{"formula": "Rh3GeBi2", "sg": "Cmc21", "case": "(100) surface, 17.4 Å film", "xc": "HSE06", "remark": "doubtful: it includes the strain energy of another functional's geometry", "surface energy [J/m2]": 0.8}
{"formula": "Cd3S2Se", "sg": "Fdd2", "case": "substitutional Sb on the Se site (Sb(Se)), substituted fraction x = 1/4", "xc": "ωB97X", "remark": "doubtful", "net spin moment of the cell [μB]": 0.500, "largest spin moment on one atom [μB]": 0.213}
{"formula": "Ca2La3Sn3", "sg": "P63/mcm", "case": "neutral La vacancy (V(La)), 32-atom supercell, referenced to the pure elements", "xc": "PBEsol", "defect formation energy [eV]": 2.6}
{"formula": "(111)-oriented L12 TaRh3 surface", "case": "slab thickness = 8.9 Å", "xc": "optB88-vdW", "remark": "doubtful: it includes the strain energy of another functional's geometry", "surface energy [J/m2]": 2.7}
{"formula": "Sc3In2AlN6", "sg": "P2/m", "case": "Si substituting for In, 1 in 4", "xc": "PBEsol", "substitution energy [eV]": -1.0}
{"formula": "Sn2MnTe4", "sg": "C2/m", "xc": "HSE06", "net moment [μB/atom]": 0.6}
{"formula": "(100)-oriented Mg2CdS2Se surface", "sg": "Cmc21", "case": "slab thickness = 6.2 Å", "xc": "r2SCAN", "calculated band gap [eV]": 3.2}
{"formula": "TaNb6MoC4", "sg": "P3m1", "case": "neutral Ta-on-Mo antisite, 48-atom cell, from the pure elements", "xc": "PET-MAD-S 1.6 (machine-learned potential)", "defect formation energy [eV]": -0.9}
{"formula": "Mn2Cr3GaS8", "sg": "R-3m", "xc": "BLYP", "largest spin moment on one atom [μB]": 3.907}
{"formula": "In2Al2BAs5", "sg": "R3m", "case": "substitutional Hf on the In site (Hf(In)) (site 2 of 2), substituted fraction x = 1/8", "xc": "r2SCAN", "remark": "doubtful: the moment doesn't fit the electron count, so bands are partly filled on this k-mesh", "net spin moment of the cell [μB]": 0.770, "largest spin moment on one atom [μB]": 0.248}
{"formula": "(11-20)-oriented ordered Cd0.5Zn0.5Se surface", "sg": "R3m", "case": "slab thickness = 6.2 Å", "xc": "HSE06", "calculated smallest direct gap [eV]": 2.585, "experiment": "bulk Cd0.5Zn0.5Se (alloy, F-43m): band gap 2.1 eV (experimental value quoted from Adachi's 2009 compilation)"}
{"formula": "Mg2Mo4Ni5Rh", "sg": "I4/mmm", "xc": "PBEsol", "calculated band gap [eV]": 0.0}
{"formula": "Pb2HfRuO6", "sg": "I4/m", "case": "neutral O vacancy (V(O)) (site 2 of 2), periodic cell with 30 atoms", "xc": "r2SCAN", "density of states within about 0.4 eV of the Fermi level [states/eV per atom]": 0.213, "spin polarisation near the Fermi level [%]": -97.43, "net spin moment of the cell [μB]": 6, "largest spin moment on one atom [μB]": 1.533}
{"formula": "AuAg5Zn6", "sg": "Cmmm", "xc": "LDA", "density of states within about 0.4 eV of the Fermi level [states/eV per atom]": 0.239}
{"formula": "PdSe2 (palladium diselenide)", "sg": "Pa-3", "case": "substitutional Pb on the Pd site (Pb(Pd)), substituted fraction x = 1/8", "xc": "r2SCAN", "density of states within about 0.4 eV of the Fermi level [states/eV per atom]": 0.533}
{"formula": "(101)-oriented BaRh2B2 surface", "sg": "I4/mmm", "case": "slab thickness = 3.7 Å", "xc": "r2SCAN+SOC", "remark": "doubtful: it includes the strain energy of another functional's geometry", "surface energy [J/m2]": 1.4}